We ran PBEsol on Al₃Co₃WTi in P4̄m2 and found that its D(E) averaged from about 0.4 eV below to about 0.4 eV above EF is 1.015 states/eV per atom, its degree of spin polarisation around EF is 0.56 % and its maximum site-projected spin moment is 0.150 μ_B.

When a (11-20) film of TiAgIn (about 9 Å thick, with Mg for the outermost Ag) is calculated with r2SCAN, the magnetic moment is 0.46 μ_B/atom.

Experimentally, MoP (P-6m2) has a band gap of 0 eV (a metal, no gap). We ran HSE06 on MoP in P6̄m2 and found that its theoretical E_gap is 0.00 eV.

When a (001) slab of MoTi₂Ge₆ in C222 (20.1 Å film) is calculated with rMS-RPBEl (remark: doubtful: it includes the strain energy of another functional's geometry), the γ_surf is 1.56 J/m2.